## hcp Co (P63/mmc)
GGA-PBE results
volume: 10.9 Å3/atom
expt.: volume = 11.08 Å³/atom (diffraction)